Computed values

Fr₄Pd₂SbAs [Amm2, No. 38] | r²SCAN | V/N 42 Å3/atom
In2TeS4 [I4/m] | PET-OMat-S (machine-learned potential) | lowest q = 0 optical phonon frequency ν_opt (minus sign if imaginary) 60.94 cm-1
Ru₃CuAl₄ [Pmmm, No. 47], V_Cu[0] defect, 32-atom host supercell, chemical potentials taken from the elemental phases | r²SCAN | formation energy 1.1 eV
MnCuGa [P-6m2, No. 187], (11-20) slab, 10.2 Å thick layer | BEEF-vdW | electron work function 4.7 eV
BaCa₂Mg, (110)-oriented slab, around 12 Å in thickness, indices relative to the ordered structure's axes, outermost Ca exchanged for La | HSEsol | electron work function 2.8 eV
ScZrN₂ [P4/mmm, No. 123], (110) slab, 9.0 Å thick layer | r²SCAN | nearest-neighbor distance averaged over all atoms 2.193 Å | geometric slab thickness excluding atomic radii 6.827 Å | shortest interatomic contact 2.088 Å
Sc4Pt2Zn [R-3m], Mg substituting for Sc (11-fold site), 1 in 16 | BEEF-vdW | energy of substitution 0.1 eV
BaNiGe, (001)-oriented slab, around 8 Å in thickness, indices relative to the ordered structure's axes, outermost Ge exchanged for Sn | WC | D(E) averaged from about 0.2 eV below to about 0.2 eV above E_F 0.875 states/eV per atom
4H-SnS₂, Pb_Sn defect, 1 of 8 replaced | DD-r2SCANH | theoretical width of the largest electronic gap close to E_F 1.451 eV | theoretical occupied-unoccupied gap 1.451 eV [expt.: undoped SnS2 (4-layer polytype, P63mc): band gap 2.22 eV (optical absorption)]
TaTi₂SiC₄ [P3m1, No. 156] | MACE-MPA-0 (machine-learned potential) | V/N 13 Å3/atom
SrMgPtGa₂ [Imm2, No. 44], (100) slab, 4.4 Å thick layer | TM (remark: doubtful) | D(E) averaged from about 0.2 eV below to about 0.2 eV above E_F 0.594 states/eV per atom
YSc₈ [I4/mmm, No. 139], (110) slab, 13.8 Å thick layer | MS1 | D(E) averaged from about 0.2 eV below to about 0.2 eV above E_F 2.229 states/eV per atom
Li₂EuGeS₄ [I-42m, No. 121], Co_Li defect, 1 of 8 replaced | GGA-PBEsol | length of lattice vector a 6.445 Å | c-axis lattice parameter 7.415 Å | average distance from the dopant site to its 4 nearest neighbors 2.200 Å | change in average atomic volume -2.065 %
Ti3Mo2Pt [Cmmm], (010) surface, 13.2 Å film | r2SCAN+SOC | D(E) averaged from about 0.2 eV below to about 0.2 eV above E_F 0.982 states/eV per atom
HfTa4Nb2C7 [C2/m], neutral N interstitial, 28-atom cell, from the pure elements | r²SCAN | formation energy 3.7 eV
MnCoPt₂Pd₂Ni₁₀ [I4/mmm, No. 139] | MACE-MPA-0 (machine-learned potential) | G_Hill 85.13 GPa | Young's modulus (Voigt–Reuss–Hill average) 223.5 GPa | highest Gamma-point phonon wavenumber of the calculated cell 245.2 cm-1 | enthalpy of mixing ΔH_mix from the P4/mmm end members CoPtPdNi₅ and MnPtPdNi₅ -4.178 meV per atom | Poisson's ratio (Voigt–Reuss–Hill average) 0.313 | longitudinal wave velocity of the polycrystalline aggregate 5.343 km s⁻¹
SnGe₅C₂ [Cm, No. 8], Al_C defect (next to 2 Ge and 2 Sn), 1 of 8 replaced | LDA | D(E) averaged from about 0.4 eV below to about 0.4 eV above E_F 0.148 states/eV per atom
In₃NSb₂ [I-4m2, No. 119], (100) slab, 4.2 Å thick layer | HSE (remark: doubtful: it includes the strain energy of another functional's geometry) | surface energy per unit area 0.3 J/m^2
MgScZr₂C [P4/mmm, No. 123], Mn_Mg defect, 1 of 8 replaced | r2SCAN+rVV10 | energy of substitution 0.2 eV
Hf₂Nb₂C₃ [P-1, No. 2], Hfᵢ[0] defect, supercell of 35 atoms | rMS-RPBEl | D(E) averaged from about 0.4 eV below to about 0.4 eV above E_F 0.339 states/eV per atom
Ca2LaAg2Ge2, (11-20) film, about 11 Å thick (on the ordered crystal's own axes), with Au for the outermost Ag | GGA-PBEsol | D(E) averaged from about 0.2 eV below to about 0.2 eV above E_F 0.506 states/eV per atom
Sr₂AsI [R-3m, No. 166], (11-20) slab, 4.6 Å thick layer | HISS | CBM depth below vacuum 2.1 eV
CuSiO₃ [Pmma, No. 51], P_Cu defect, 1 of 6 replaced | HSE03 (remark: not the ground state; doubtful) | theoretical width of the largest electronic gap close to E_F 1.304 eV [expt.: undoped CuSiO3 (dehydrated dioptase, R-3): band gap 3.52 eV (powder, 300 K, UV-VIS reflectance)]
La₉Ga₄ [I4/m, No. 87], (110) slab, 8.6 Å thick layer | r²SCAN | electron work function 3.0 eV